Simulation summary

* rhombohedral C8 Mn1 Ti15 (space group R3m, #160): DFT (PBEsol) volume 12.8 Å³ per atom
* orthorhombic B4 Fe2 Nb1 (space group Immm, #71): r2SCAN meta-GGA volume 8.7 Å³ per atom
* tetragonal B8 Fe2 Ru18 Ti9 (space group P4/mbm, #127): r2SCAN meta-GGA volume 12.3 Å³ per atom [expt.: volume = 12.32 Å³/atom (293 K, diffraction)]
* triclinic F8 Se1 Si1 (space group P1, #1): r2SCAN+rVV10 volume 13.9 Å³ per atom
* orthorhombic B1 Hf3 N5 (space group Pnma, #62): r2SCAN+rVV10 volume 11.3 Å³ per atom
* monoclinic O6 Rh3 Sc1 (space group P21/c, #14): r2SCAN meta-GGA volume 10.8 Å³ per atom
* monoclinic Ba3 O7 V2 (space group P21/m, #11): r2SCAN meta-GGA volume 14.7 Å³ per atom
* hexagonal Ba1 O3 V1 (space group P63/mmc, #194): r2SCAN meta-GGA volume 12.7 Å³ per atom
* monoclinic Ag2 Fe4 S7 (space group P21, #4): r2SCAN meta-GGA volume 21.3 Å³ per atom
* MoSe3 (space group P-62m): r2SCAN+rVV10 volume 25.5 Å³ per atom
* La2MgIn (space group Pm-3m): r2SCAN meta-GGA volume 31.4 Å³ per atom
* monoclinic O4 Ru1 Tl1 (space group P21/c, #14): r2SCAN+U volume 12.1 Å³ per atom
* hexagonal Co3 Ga3 Zn1 (space group P63/mmc, #194): r2SCAN meta-GGA volume 12.9 Å³ per atom
* triclinic Cr1 Cu1 F8 (space group P-1, #2): r2SCAN+U+rVV10 volume 12.6 Å³ per atom
* monoclinic S1 Si1 Te1 (space group Cc, #9): r2SCAN+rVV10 volume 27.9 Å³ per atom
* orthorhombic Ge1 Pt3 Se5 (space group Pnma, #62): r2SCAN+rVV10 volume 21.5 Å³ per atom
* orthorhombic Au2 Ba1 Ge1 S4 (space group C2221, #20): r2SCAN meta-GGA volume 24.9 Å³ per atom
* hexagonal Au2 Ba1 Cu2 Ni2 Sn2 Zn1 (space group P-6m2, #187): r2SCAN meta-GGA volume 18.2 Å³ per atom
* orthorhombic Co1 Zn1 Zr3 (space group Cmc21, #36): r2SCAN meta-GGA volume 18.7 Å³ per atom
* Cu2ZnGe2 (space group I41/amd): r2SCAN meta-GGA volume 15.7 Å³ per atom
* monoclinic C2 I1 Li3 (space group Cm, #8): r2SCAN meta-GGA volume 19.1 Å³ per atom
* rhombohedral Ba1 F6 Ru1 (space group R-3, #148): r2SCAN meta-GGA volume 14.2 Å³ per atom
* AgNiFe9F30 (space group P-1): r2SCAN+U volume 13.6 Å³ per atom
* monoclinic Ba3 Hf1 O5 (space group C2/m, #12): r2SCAN meta-GGA volume 19.7 Å³ per atom